With GGA-PBEsol, we obtain for a two-dimensional (2D) nanosheet of lead iodide (remark: without LO-TO splitting) a maximum zone-center phonon frequency (no LO-TO splitting) of 123 1/cm. With r²SCAN, we obtain for magnesite (magnesium carbonate) a theoretical Eg of 5.73 eV. With r²SCAN+rVV10, we obtain for PtSnS₄ [P3̄m1] a lowest zone-centre optic mode frequency (negative when imaginary) of 27.88 1/cm. With CHGNet 0.3.0 (machine-learned potential), we obtain for rock-salt tin telluride a cell volume per atom of 33.0 Å3/atom. Experiment gives it a volume of 31.45 Å³/atom (diffraction).